Simulation summary

According to DFT (LDA), the (001) surface of WPd4 (space group I4/m) (5.7 Å film) (remark: doubtful: it includes the strain energy of another functional's geometry) has a surface energy σ of 2.6 J m⁻².

According to PET-OMat-S (machine-learned potential), Pd$_{4}$NiIn$_{5}$ (space group P4/mmm) has a bulk modulus K of 105 GPa.

According to DFT (LDA), Mn$_\text{Cu}$ in CuAl$_{7}$ (space group P4/mmm) (1 out of 8) has a density of states within about 0.4 eV of the Fermi energy of 0.386 states/eV per atom and a maximum local spin moment of 0.000 μB.

At the DFT-r2SCAN level, Ga$_\text{Ge}$ in Fe$_{3}$Ge (space group Fm$\bar{3}$m) (1 out of 8) shows a density of states within about 0.4 eV of the Fermi energy of 0.789 states/eV per atom, a degree of spin polarisation around E$_{F}$ of -51.99 %, a net μ$_{spin}$ per cell of 57.37 μB and a maximum local spin moment of 2.694 μB.

At the PET-OMAD-S (machine-learned potential) level, Na3LuCl6 (space group R-3) shows a lowest Γ-point phonon frequency excluding acoustic modes (imaginary reported as negative) of 63.79 cm-1.

At the MACE-MPA-0 (machine-learned potential) level, Se$_\text{Sn}$ (6-fold site) in tritin tetroxide (space group P2$_{1}$/c) (1 out of 12) (remark: doubtful: it includes the strain energy of another functional's geometry) shows a substitutional energy of 3.9 eV.

At the DFT-PBEsol level, the Ba$_{2}$CuZn (10$\bar{1}$0) surface (space group P6$_{3}$/mmc) (7.7 Å slab) (remark: doubtful: the k-mesh, or the interpolation on it, may be too coarse) shows a density of states within about 0.2 eV of the Fermi energy of 0.956 states/eV per atom.

At the DFT-r2SCAN level, neutral v$_\text{B}$ in a sheet of B$_{2}$S$_{2}$O$_{9}$ (cell size N$_{atoms}$ = 52) (remark: doubtful) shows an ionisation energy of 9.3 eV.

At the DFT-HSE06 level, MgTi2Sn (space group P4/mmm) shows an elastic stiffness constant C$_{33}$ of 150.3 GPa, an elastic stiffness constant C$_{44}$ of 90.90 GPa and a ν (Hill average) of 0.235.

According to DFT-HSE06, neutral v$_\text{Sn}$ (next to 3 Au and 3 Cu) in AuCuIn$_{2}$Sn$_{4}$ (space group P3m1) (supercell size: 32 atoms, reference: pure elements) (remark: doubtful: it includes the strain energy of another functional's geometry) has a defect formation enthalpy ΔH$_{f}$ of 1.1 eV.

According to DFT (LDA), the Ag$_{2}$TeS$_{2}$Se (010) surface (space group Cmc2$_{1}$) (4.2 Å slab) has an ionisation energy of 5.3 eV.

At the DFT-PBEsol level, La$_{3}$ZnIn$_{2}$ (space group P4/mmm) shows a density of states within about 0.2 eV of the Fermi energy of 0.869 states/eV per atom.

At the DFT-HSE06 level, As$_\text{Te}$ (next to 2 Hg and 2 Zn) in Hg$_{2}$Zn$_{2}$SeTe$_{3}$ (space group P$\bar{4}$m2) (1 out of 12) (remark: doubtful: it includes the strain energy of another functional's geometry) shows a substitutional energy of 1.3 eV.

According to DFT-HSE06, neutral Te$_\text{S}$ (site 2 of 5) in Zn$_{8}$S$_{5}$Te$_{3}$ (space group Cm) (cell size N$_{atoms}$ = 32) has a computed width of the largest electronic gap close to E$_{F}$ of 1.741 eV and a computed occupied-unoccupied gap of 1.741 eV.

According to r2SCAN+SOC, Hf substituting for Sc in Sc4RuIr3 (space group I4/mmm) (1 in 16) has a density of states within about 0.4 eV of the Fermi energy of 0.246 states/eV per atom.

According to DFT-r2SCAN, In$_{4}$B$_{4}$P$_{2}$SbAs$_{5}$ (space group I$\bar{4}$2m) has a mean atomic volume of 20 Å^3/atom.

According to DFT-HSE06, Pb$_\text{Al}$ in BaZn$_{3}$Al$_{4}$ (space group P4/mmm) (1 out of 16) has a substitutional energy of 0.3 eV.

According to r2SCAN+D3(BJ), the Y$_{4}$TaN$_{5}$ (110) surface (space group I4) (21.1 Å slab) has a WF of 2.6 eV.

According to PET-MAD-S 1.6 (machine-learned potential), MoPt$_{2}$ (space group Immm) has a mean atomic volume of 15 Å^3/atom. When it is measured, the volume is 14.77 Å³/atom (diffraction).

At the DFT (LDA) level, Ge$_{2}$Si$_{7}$C (space group Imm2) shows a formation enthalpy of 0.2 eV per atom.

At the DFT-PBEsol level, Ta$_{2}$Ni$_{3}$Al (space group P6$_{3}$/mmc) shows a lowest Γ-point phonon frequency excluding acoustic modes (imaginary reported as negative) of -45.89 cm-1.

At the DFT-PBEsol level, the RuTlTeO$_{6}$ (11$\bar{2}$0) surface (space group P312) (7.9 Å slab) shows a density of states within about 0.2 eV of the Fermi energy of 0.329 states/eV per atom, a degree of spin polarisation around E$_{F}$ of -34.35 % and a maximum local spin moment of 1.089 μB.

At the DFT-r2SCAN level, In$_\text{Ge}$ in BaNiGe (space group Pnma) (1 out of 8) shows a density of states within about 0.4 eV of the Fermi energy of 0.585 states/eV per atom.

According to r2SCAN+rVV10, S$_\text{Te}$ (site 1 of 6) in TiMo$_{3}$Se$_{2}$Te$_{6}$ (space group P3m1) (1 out of 18) has a density of states within about 0.4 eV of the Fermi energy of 0.237 states/eV per atom.